DFT results

Rb2Hg3Se4 (Ibam) by GGA-PBE → mean atomic volume 33 Å³/atom
Fe2Ir (#164) by r²SCAN → mean atomic volume 13 Å³/atom
Rb3Ca2Br6F (#139) by HSE → theoretical E_g (direct) 5.53 eV
NH6B (#31) by GGA-PBE → E_f -0.3 eV per atom
FeO (#15) by r²SCAN+U → maximum spin polarization of the current over all directions 0.0 %, largest altermagnetic splitting between spin-up and spin-down bands 0.00 eV, mean altermagnetic spin-splitting energy ⟨ΔE⟩ 0.000 eV, E(lowest non-altermagnetic order) − E(lowest altermagnetic order) -18.7 meV per magnetic atom
Cs3CoFeO5 (P3m1) by r²SCAN+rVV10 → mean atomic volume 24 Å³/atom
RhF4 (#43) by r²SCAN → crystal density 4.73 g/cm³, formation energy with respect to competing phases -2 meV per atom, cohesive energy (E_coh) 3.44 eV per atom
NaCo2O4 (P21/m) by r²SCAN+U → crystal density 4.52 g/cm³, formation energy with respect to competing phases -4 meV per atom
ordered PbBr0.5Cl1.5 (#31) by r²SCAN → ε_∞ (r2SCAN) 4.80
Tl4OBr2 (I4/mmm) by r²SCAN+rVV10 → E_f -0.7 eV per atom
Sc2Fe3Al (#194) by r²SCAN → mean atomic volume 15 Å³/atom
NdPdAg4As2 (#59) by the learned potential PET-OMat, at its own relaxed structure and not DFT's → volume V after geometry optimisation with a machine-learned force field 19.47 Å³/atom, MLFF-predicted E_form after MLFF relaxation -0.429 eV per atom, ML-potential decomposition energy (negative if stable, all structures relaxed with the same potential) 43 meV per atom
ScAu2In (#225) by GGA-PBE → mean atomic volume 20 Å³/atom; vs lab value: volume = 18.73 Å³/atom (diffraction)
Rb2LiScI6 (#225) by r²SCAN+rVV10 → theoretical E_g (direct) 2.40 eV
BaCaBe4N4 (P4/nbm) by r²SCAN+rVV10 → K_0 115 GPa
K2CoO2 (P21/c) by a test of r²SCAN's magnetic order (no splitting calculated) → HSE06-calculated average altermagnetic (AM) splitting of opposite-spin bands 0.000 eV
PaTcP (#194) by r²SCAN+rVV10, harmonic → frequency of the lowest-lying optic mode at the Brillouin-zone centre (r²SCAN, imaginary taken as negative) 79 cm⁻¹, highest Γ-point phonon frequency without LO-TO splitting (r2SCAN) 362 cm⁻¹, lowest phonon frequency at cell-doubling wave vectors from r2SCAN (negative values denote imaginary modes) -108 cm⁻¹, max. imag. phonon freq. (r2SCAN, listed as negative, 0 if none) -108 cm⁻¹, highest frequency in the r²SCAN phonon dispersion 379 cm⁻¹
Mn5O8 (#166) by r²SCAN+U → highest magnetic moment on any atom 4.26 Bohr magnetons, μ_0M_s 0.68 T, energy change from FM to the most stable non-FM ordering -19 meV per magnetic atom; vs lab value: Mn5O8 (C2/m): ordered moment = 2.4 μB (for Mn, 9 K, neutron powder diffraction)
LiMoF5 (#85) by r²SCAN → E_f -2.9 eV per atom
Mn3ZnGa (#107) by r²SCAN (remark: the magnetic order is undecided) → highest magnetic moment on any atom 3.81 Bohr magnetons, μ_0M_s 0.70 T, absolute value of the spin polarization at E_F 16 %
MgFe2As2 (#11) by r²SCAN → crystal density 5.06 g/cm³, formation energy with respect to competing phases 61 meV per atom, cohesive energy (E_coh) 3.62 eV per atom
C14 Ta2Ni3Si by GGA-PBE → K_0 226 GPa
BaAl2S4 (#152) by r²SCAN → crystal density 2.95 g/cm³, formation energy with respect to competing phases 159 meV per atom, cohesive energy (E_coh) 4.58 eV per atom
edgarite (FeNb3S6) (#182) by GGA-PBE → E_f -1.0 eV per atom